First-principles data

Calculations on In4NSb3 (R3m, no. 160) (at 3 GPa) with r2SCAN yield a cell volume per atom of 28.4 A^3/atom. With HSE06, we obtain for CsBiSe2 (R-3m, no. 166) (on the lattice of SmCsSe2) a calculated direct band gap of 2.023 eV. With evGW0@r²SCAN, we obtain for RbGeCl3 (R-3, no. 148) a calculated direct band gap of 7.027 eV. When RbGeCl3 (P21/m) is measured, the optical gap is 3.9 eV (powder, UV-visible absorption edge). Calculations on K2TlNbO4 (I-42m) with r2SCAN yield a cell volume per atom of 20.1 A^3/atom. Calculations on ScYO3 (Pnma, no. 62) (-3% uniaxial strain along [001]) with TASK yield a photon energy at which the absorption coefficient reaches 10 μm⁻¹ of 6.156 eV, a R at 589 nm of 10.75 %, a n at 589 nm of 1.975, an imaginary part of the refractive index at 589 nm of 0.000, a n at 193 nm of 2.796 and an imaginary part of the refractive index at 193 nm of 0.387. With HSE12, we obtain for Zn2CaS3 (C2/m, no. 12) a lowest optical-branch frequency at the BZ center (negative for an imaginary mode) of -73.86 cm⁻¹. With PBEsol, we obtain for CrCs3O8 (I-42m, no. 121) a formation energy from the elements of -1.25 eV/atom. Calculations on GaYO3 (Pm-3m, no. 221) (on the lattice of LaGaO3) with PBEsol yield a calculated bandgap of 2.66 eV. With HSE06, we obtain for SnNiLuLi (F-43m, no. 216) a formation energy from the elements of -0.65 eV/atom. Calculations on Pd7V3 (C2/m, no. 12) (spins alternating (010) planes) with r2SCAN yield a cell volume per atom of 14.6 A^3/atom. Calculations on ordered InSbSe1.5Te1.5 (P2/m, no. 10) with rVV10 (remark: without LO-TO splitting) yield a highest Γ-point phonon frequency of 174 cm⁻¹. Calculations on VMnCoS4 (Cm, no. 8) (spins up-up-down) with AM05 yield a total magnetic moment per atom of 0.09 μB per atom. With MACE-MPA-0 (machine-learned potential), we obtain for Ce2O2Cl5 (Cmmm, no. 65) a compression modulus of 27 GPa. Calculations on In2NbZr3C2 (P3m1, no. 156) with r²SCAN+rVV10 yield a mean density of states in a window of roughly ±0.2 eV centred on E_F of 0.340 states/eV per atom. Calculations on TaTi5Sb2 (P-4m2, no. 115) (-1% uniaxial strain along [001]) with r2SCAN (remark: doubtful: the average over energy may be far from the value at the Fermi level itself, and can even change the other way) yield a mean density of states in a window of roughly ±0.2 eV centred on E_F of 1.472 states/eV per atom. With evGW@r²SCAN, we obtain for C6H10O3 (P3_2, no. 145) (at 4 GPa) a calculated bandgap of 8.70 eV.